GGA-PBEsol predicts that HgMg4Se2Te3 (Imm2, orthorhombic) has a hole mass (harmonic mean over directions) of 0.376 m_e, a shear modulus (Hill average) of 12.82 GPa, a Young's modulus (Hill average) of 34.83 GPa, a Poisson's ratio (Hill average) of 0.358 and a longitudinal speed of sound in a polycrystal of 3.567 km/s.

HSE06 hybrid DFT predicts that LaCu2BiO2Se2 (P4mm) (+0.5% biaxial strain in the (100) plane) has a lowest optical phonon at the zone centre (negative if imaginary) of 35.30 cm⁻¹.

GGA-PBEsol gives Zn2ScSbS6 (R3, rhombohedral) a volume of 19.6 Å³/atom.

r2SCAN meta-GGA predicts that BeCdSSe (P-4m2, tetragonal) has a static dielectric constant of 9.4.

r²SCAN+D3(BJ)-ATM gives bismuth sodium titanate (R3, rhombohedral) a calculated smallest direct gap of 3.178 eV. In the lab, Na0.5Bi0.5TiO3 (alloy, R3c) shows an optical gap of 3.03 eV (ceramic, UV-visible).

GGA-PBEsol gives SnPb3S3Se (R3m, rhombohedral) a volume of 25.8 Å³/atom.

HSE06 hybrid DFT gives AuCd-type IrMo (+1% isotropic strain within the (001) plane) a volume of 14.7 Å³/atom. Measurements on unstrained IrMo (Pmma) find a volume of 14.64 Å³/atom (diffraction).

r2SCAN meta-GGA gives ordered ZnSe0.5Te0.5 (I-42d, tetragonal) a mean electron effective mass of 0.12 m_e.

PET-OMAD-S (machine-learned potential) predicts that MgZnGe2As4 (I-4) has a formation energy of -0.17 eV/atom.

r2SCAN meta-GGA predicts that PdTi2B2 (Cmmm, orthorhombic) has a formation energy of -0.87 eV/atom.

r²SCAN+rVV10 gives RuHf2N3 (Immm, orthorhombic) a density of states within about 0.2 eV of the Fermi level of 0.224 states/eV per atom.

HSE06 hybrid DFT predicts that AgCu2Pd (P4/mmm, tetragonal) (remark: doubtful: it includes the strain energy of another functional's geometry) has a formation energy of -0.11 eV/atom.

r2SCAN meta-GGA predicts that Pd2Ge (P4/nmm, tetragonal) has a lattice constant a of 3.804 Å, a lattice constant c of 6.415 Å, a density of 10.21 g/cm³, a mean distance to the nearest neighbour of 2.445 Å and a mean distance from Ge to its 9 nearest neighbours of 2.623 Å. In experiments on Pd2Ge (Fe2P type, P-62m), the density is 10.69 g/cm³ (X-ray density).

HSE06 hybrid DFT gives GaIn2P3 (R3, rhombohedral) a volume of 23.8 Å³/atom.

r2SCAN meta-GGA gives TiNiGe (P-62m) (on the lattice of TiPdGe) a mean distance to the nearest neighbour of 2.568 Å and a mean distance from the Ni site to its 4 nearest neighbours of 2.501 Å.

GGA-PBEsol gives BaZnOTe (P63mc) a calculated smallest direct gap of 2.008 eV.

r²SCAN+SOC predicts that In3LuC6N12 (R3, rhombohedral) has a mean electron effective mass of 0.93 m_e.

r²SCAN+D3(BJ) gives SbI3Br2Cl6 (P-1, triclinic) (at 4.5 GPa) a lowest optical phonon at the zone centre (negative if imaginary) of 59.39 cm⁻¹.

r2SCAN meta-GGA gives In4PAsSb2 (Pmm2, orthorhombic) (ε_biax = +1% in the (001) plane, all other strains zero) an energy relative to the unstrained cell of 2.054 meV/atom and a mean in-plane stress, positive in tension of 1.042 GPa.

HSE06 hybrid DFT predicts that Sn2Si (P-3m1, trigonal) has a density of states within about 0.2 eV of the Fermi level of 0.084 states/eV per atom.

DFT-LDA gives Fe2Ga2Ge (P-3m1) (remark: not the ground state) a density of states within about 0.2 eV of the Fermi level of 0.953 states/eV per atom, a spin polarisation near the Fermi level of -68.21 % and a largest spin moment on one atom of 1.572 μB.

r2SCAN meta-GGA gives ordered Cd0.6Hg0.4Se (R3m, rhombohedral) (+1% isotropic strain within the (10-10) plane) (remark: without LO-TO splitting) a highest zone-center phonon frequency of 190 cm-1.

DFT-LDA predicts that B4Se4ClF3 (Amm2) has a mean electron effective mass of 0.59 m_e.

DFT-LDA predicts that Zr3Si5 (P-62m, hexagonal) has a volume of 16.0 Å³/atom.